LuFe2O4 in R-3m, rhombohedral was studied in DFT-LDA, where its longitudinal sound velocity equals 5.78 km s⁻¹, its shear wave velocity equals 2.75 km s⁻¹ and its ΘD equals 409 K. In the lab, ZnS (F-43m) shows a longitudinal speed of sound of 5.51 km/s (β), a transverse speed of sound of 2.776 km/s (295 K, Voigt-Reuss-Hill average of measured elastic constants) and a Debye temperature of 315 K (cubic, 300 K). Within MS2, cubic ZnS is found to have a longitudinal sound velocity of 5.52 km s⁻¹, a shear wave velocity of 2.91 km s⁻¹ and a ΘD of 355 K. Experimentally, Ge (Fd-3m) has a longitudinal speed of sound of 5.18 km/s (293 K), a transverse speed of sound of 3.2 km/s (cubic) and a Debye temperature of 370 K (diamond structure, approximate value). alpha-Ge was studied in MS2, where its longitudinal sound velocity equals 5.24 km s⁻¹, its shear wave velocity equals 3.19 km s⁻¹ and its ΘD equals 371 K. Within vdW-DF2, NiTa2O6 in P42/mnm, tetragonal is found to have a longitudinal sound velocity of 5.96 km s⁻¹, a shear wave velocity of 3.22 km s⁻¹ and a ΘD of 457 K. Experimentally, Re (P63/mmc) has a longitudinal speed of sound of 5.33 km/s (ultrasonic), a transverse speed of sound of 2.89 km/s (polycrystal) and a Debye temperature of 415 K (calorimetric, low-temperature specific heat). hcp Re was studied in DFT-LDA, where its longitudinal sound velocity equals 5.56 km s⁻¹, its shear wave velocity equals 3.00 km s⁻¹ and its ΘD equals 410 K. Within BEEF-vdW, LuNiSi3 in Cmmm, orthorhombic is found to have a longitudinal sound velocity of 5.93 km s⁻¹, a shear wave velocity of 3.52 km s⁻¹ and a ΘD of 461 K. Experiment gives LiTaO3 (R3c) a longitudinal speed of sound of 6.2 km/s (single crystal), a transverse speed of sound of 3.6 km/s and a Debye temperature of 504 K (from elastic constants, tantalum-rich crystal). Within r2SCAN meta-GGA, ferroelectric LiTaO3 is found to have a longitudinal sound velocity of 5.95 km s⁻¹, a shear wave velocity of 3.58 km s⁻¹ and a ΘD of 537 K. In experiments on CdSiP2 (I-42d), the Debye temperature is 282 K (chalcopyrite). Within OFR2, CdSiP2 in I-42d, tetragonal is found to have a longitudinal sound velocity of 5.84 km s⁻¹, a shear wave velocity of 3.18 km s⁻¹ and a ΘD of 379 K. Measurements on ZrCoSb (F-43m) find a longitudinal speed of sound of 5.488 km/s (half-Heusler, ceramic), a transverse speed of sound of 3.144 km/s (half-Heusler, ceramic) and a Debye temperature of 392 K (polycrystal, from elastic constants, from speeds of sound). half-Heusler ZrCoSb was studied in PBE+D3, where its longitudinal sound velocity equals 5.64 km s⁻¹, its shear wave velocity equals 3.23 km s⁻¹ and its ΘD equals 404 K. rutile CrO2 in P42/mnm was studied in optB86b-vdW, where its longitudinal sound velocity equals 9.01 km s⁻¹, its shear wave velocity equals 4.83 km s⁻¹ and its ΘD equals 743 K. When FeGa3 (P42/mnm) is measured, the Debye temperature is 382 K (single crystal, calorimetric, T^3 term of heat capacity below 3 K). FeGa3 in P42/mnm was studied in r2SCAN meta-GGA, where its longitudinal sound velocity equals 5.55 km s⁻¹, its shear wave velocity equals 3.26 km s⁻¹ and its ΘD equals 429 K. In experiments on Ni2NbSn (Fm-3m), the Debye temperature is 208 K (Heusler). Within optB88-vdW, Heusler Ni2NbSn is found to have a longitudinal sound velocity of 4.88 km s⁻¹, a shear wave velocity of 1.93 km s⁻¹ and a ΘD of 252 K. Measurements on SiC (F-43m) find a longitudinal speed of sound of 11.2 km/s (cubic) and a Debye temperature of 1200 K (3C, 300 K). Measurements on SiC (phase not stated) find a transverse speed of sound of 7.3 km/s. 3C-SiC in F-43m, cubic was studied in DFT (PBEsol), where its longitudinal sound velocity equals 12.1 km s⁻¹, its shear wave velocity equals 7.61 km s⁻¹ and its ΘD equals 1134 K. Measurements on BeO (P63mc) find a longitudinal speed of sound of 11.5 km/s (density 2.84 g/cm3, not fully dense), a transverse speed of sound of 7.411 km/s (wurtzite, 298 K, Hill average from single-crystal constants, ultrasonic pulse) and a Debye temperature of 1173 K (approximate). Within r2SCAN+D4, wurtzite BeO is found to have a longitudinal sound velocity of 12.2 km s⁻¹, a shear wave velocity of 7.45 km s⁻¹ and a ΘD of 1291 K. As measured, V4O7 (P-1) has a Debye temperature of 729 K. Within vdW-DF3-opt2, V4O7 in P-1 is found to have a longitudinal sound velocity of 8.33 km s⁻¹, a shear wave velocity of 4.32 km s⁻¹ and a ΘD of 666 K. As measured, Nb3Au (Pm-3n) has a Debye temperature of 280 K (A15, calorimetric). Within LAK, A15 Nb3Au is found to have a longitudinal sound velocity of 5.03 km s⁻¹, a shear wave velocity of 2.58 km s⁻¹ and a ΘD of 320 K. Experiment gives CsBi2 (Fd-3m) a Debye temperature of 123 K (single crystal, calorimetric, low-temperature specific heat). Within AM05, Laves phase CsBi2 is found to have a longitudinal sound velocity of 2.38 km s⁻¹, a shear wave velocity of 1.21 km s⁻¹ and a ΘD of 120 K. Measurements on BaMn2Sb2 (I4/mmm) find a Debye temperature of 207 K (tetragonal ThCr2Si2-type, calorimetric, PPMS calorimetry). Within optB86b-vdW, BaMn2Sb2 in I4/mmm, tetragonal is found to have a longitudinal sound velocity of 3.37 km s⁻¹, a shear wave velocity of 1.85 km s⁻¹ and a ΘD of 205 K. As measured, Er3Al5O12 (Ia-3d) has a Debye temperature of 630 K. Within RPBE, Er3Al5O12 in Ia-3d, cubic is found to have a longitudinal sound velocity of 6.93 km s⁻¹, a shear wave velocity of 4.04 km s⁻¹ and a ΘD of 596 K. When YNiGe3 (Cmmm) is measured, the Debye temperature is 236 K (from the heat capacity, on a single crystal). YNiGe3 in Cmmm, orthorhombic was studied in DFT (PBEsol), where its longitudinal sound velocity equals 5.36 km s⁻¹, its shear wave velocity equals 3.14 km s⁻¹ and its ΘD equals 398 K. In experiments on CuInSe2 (I-42d), the longitudinal speed of sound is 4.143 km/s (polycrystal, 295 K, ultrasonic pulse-echo), the transverse speed of sound is 2.1 km/s (diamond-like, literature experiment) and the Debye temperature is 243.7 K (polycrystal, from elastic constants, pulse-echo overlap sound velocities). chalcopyrite CuInSe2 in I-42d, tetragonal was studied in DFT (PBE), where its longitudinal sound velocity equals 3.87 km s⁻¹, its shear wave velocity equals 1.98 km s⁻¹ and its ΘD equals 222 K. In experiments on GaTe (C2/m), the Debye temperature is 158 K (monoclinic). Within MS2, m-GaTe is found to have a longitudinal sound velocity of 2.26 km s⁻¹, a shear wave velocity of 1.39 km s⁻¹ and a ΘD of 124 K. Experimentally, Si (Fd-3m) has a longitudinal speed of sound of 8.4 km/s (298 K), a transverse speed of sound of 5845 m/s (diamond, 298 K) and a Debye temperature of 645 K (diamond, 300 K). Within r2SCAN meta-GGA, diamond cubic Si is found to have a longitudinal sound velocity of 9.02 km s⁻¹, a shear wave velocity of 5.45 km s⁻¹ and a ΘD of 656 K. Within rev-vdW-DF2, Ce3Pd3Bi4 in I-43d, cubic is found to have a longitudinal sound velocity of 3.51 km s⁻¹, a shear wave velocity of 1.84 km s⁻¹ and a ΘD of 210 K. Measurements on Ca3Al2Si3O12 (Ia-3d) find a longitudinal speed of sound of 9.331 km/s (295 K, Voigt-Reuss-Hill average of measured elastic constants), a transverse speed of sound of 5.43 km/s (grossular (garnet)) and a Debye temperature of 824 K (grossular garnet, 300 K). grossular garnet Ca3Al2Si3O12 was studied in revPBE, where its longitudinal sound velocity equals 8.82 km s⁻¹, its shear wave velocity equals 5.19 km s⁻¹ and its ΘD equals 772 K. In experiments on YTe3 (Cmcm), the Debye temperature is 184 K (in the charge-density-wave state, from the low-temperature heat capacity, on a single crystal). YTe3 in Cmcm, orthorhombic was studied in r2SCAN meta-GGA, where its longitudinal sound velocity equals 3.12 km s⁻¹, its shear wave velocity equals 1.75 km s⁻¹ and its ΘD equals 169 K. When Nb3Ir (Pm-3n) is measured, the Debye temperature is 377 K (calorimetric, specific heat). A15 Nb3Ir was studied in PBE+D3, where its longitudinal sound velocity equals 5.74 km s⁻¹, its shear wave velocity equals 3.08 km s⁻¹ and its ΘD equals 396 K. Experimentally, AgBr (Fm-3m) has a longitudinal speed of sound of 3.06 km/s (low temperature, LA phonon velocity near zone centre) and a Debye temperature of 144 K. Within DFT (PBE), rocksalt AgBr in Fm-3m, cubic is found to have a longitudinal sound velocity of 2.83 km s⁻¹, a shear wave velocity of 1.17 km s⁻¹ and a ΘD of 135 K. matlockite-type BaClF was studied in r2SCAN meta-GGA, where its longitudinal sound velocity equals 4.05 km s⁻¹, its shear wave velocity equals 2.14 km s⁻¹ and its ΘD equals 249 K. Measurements on Lu (P63/mmc) find a longitudinal speed of sound of 2.765 km/s (293 K), a transverse speed of sound of 1.574 km/s (293 K) and a Debye temperature of 190 K (low-temperature limit (0 K)). Within OFR2, Lu in P63/mmc, hexagonal is found to have a longitudinal sound velocity of 3.05 km s⁻¹, a shear wave velocity of 1.84 km s⁻¹ and a ΘD of 199 K. As measured, PtHg (tetragonally distorted cubic, P4/mmm) has a Debye temperature of 206 K (from recoil-free fraction, two-phase PtHg + Hg2Pt sample, 199Hg Mössbauer spectroscopy). Within optB88-vdW, PtHg in P4/mmm, tetragonal is found to have a longitudinal sound velocity of 3.22 km s⁻¹, a shear wave velocity of 1.31 km s⁻¹ and a ΘD of 167 K. Measurements on KCl (Fm-3m) find a longitudinal speed of sound of 3.88 km/s (sylvite, isotropic polycrystal average), a transverse speed of sound of 2.196 km/s (rock salt, single crystal, 298 K, Hill average of single-crystal elastic constants, ultrasonic pulse) and a Debye temperature of 231 K (bulk value). sylvite (KCl) was studied in vdW-DF3-opt2, where its longitudinal sound velocity equals 4.13 km s⁻¹, its shear wave velocity equals 2.30 km s⁻¹ and its ΘD equals 234 K.